Calculated properties

- LiScBr<sub>2</sub> (P6<sub>3</sub>/mmc): DFT-r2SCAN volume per atom 21 A^3/atom
- ZrSe<sub>2</sub>S (P2<sub>1</sub>/m): DFT-r2SCAN volume per atom 24 A^3/atom
- LiAgS (P4<sub>2</sub>/ncm): DFT-PBEsol volume per atom 18 A^3/atom
- MnVS<sub>2</sub> (R-3m): DFT-r2SCAN volume per atom 17 A^3/atom
- Rh<sub>2</sub>Pt (Fddd): DFT-PBEsol volume per atom 14 A^3/atom
- YScSeS (P63mc): DFT-PBE volume per atom 21 A^3/atom
- La<sub>4</sub>Ni<sub>3</sub>O<sub>9</sub> (Immm): DFT-r2SCAN volume per atom 13 A^3/atom
- TlPbF<sub>3</sub> (R-3c): r²SCAN+rVV10 volume per atom 20 A^3/atom
- Cr<sub>2</sub>VO<sub>5</sub> (Cc): DFT-r2SCAN volume per atom 10 A^3/atom
- Ca<sub>2</sub>MnGe<sub>2</sub> (C2/m): DFT-r2SCAN volume per atom 22 A^3/atom
- Fe<sub>2</sub>S<sub>3</sub> (Imm2): DFT-r2SCAN volume per atom 21 A^3/atom
- Na<sub>2</sub>Fe(SO<sub>4</sub>)<sub>2</sub> (P-1): DFT-r2SCAN volume per atom 13 A^3/atom
- TlMgGaO<sub>4</sub> (R3m): DFT-r2SCAN volume per atom 12 A^3/atom
- SrCu2Ge2 (P4/nmm): DFT-r2SCAN volume per atom 18 A^3/atom
- Cr<sub>7</sub>Se<sub>9</sub>Cl<sub>3</sub> (Cm): DFT-r2SCAN volume per atom 22 A^3/atom
- 2H-AuAlO<sub>2</sub>: r²SCAN+rVV10 volume per atom 11 A^3/atom
- Ag4Mg2Ni3O8 (P2/m): DFT-r2SCAN volume per atom 12 A^3/atom
- TiOsSi (Ima2): DFT-r2SCAN volume per atom 14 A^3/atom
- MgAuF<sub>7</sub> (Imma): DFT-r2SCAN volume per atom 15 A^3/atom
- Y<sub>3</sub>O<sub>4</sub>Br (Cmcm): DFT-HSE06 volume per atom 17 A^3/atom
- CrIr2Zn (P63/mmc): DFT-r2SCAN volume per atom 14 A^3/atom
- KAuF<sub>6</sub> (R-3): DFT-r2SCAN volume per atom 15 A^3/atom [experiment: KAuF6 (R-3m): volume = 14.83 Å³/atom (diffraction)]
- InSiI<sub>5</sub> (P2<sub>1</sub>/m): r²SCAN+rVV10 volume per atom 42 A^3/atom
- BaPb<sub>2</sub>Cl<sub>6</sub> (P-6): r²SCAN+rVV10 volume per atom 26 A^3/atom
- PbCl<sub>4</sub> (Pmmn): DFT-PBE volume per atom 32 A^3/atom [experiment: PbCl4 (C2/c): volume = 30.40 Å³/atom (150 K, diffraction)]
- Ti<sub>3</sub>CN (C2/m): DFT-r2SCAN volume per atom 12 A^3/atom
- YCrF<sub>6</sub> (R-3): DFT-r2SCAN volume per atom 15 A^3/atom
- TcSi (Pm-3m): r²SCAN+rVV10 volume per atom 13 A^3/atom
- MgZrN<sub>2</sub> (R-3m): DFT-HSE06 volume per atom 11 A^3/atom
- MnCu<sub>3</sub> (P6<sub>3</sub>/mmc): DFT-r2SCAN volume per atom 12 A^3/atom
- VB<sub>2</sub>N<sub>2</sub> (P6<sub>3</sub>/mmc): DFT-r2SCAN volume per atom 7 A^3/atom
- PdB<sub>2</sub>S<sub>4</sub> (C2/m): r²SCAN+rVV10 volume per atom 19 A^3/atom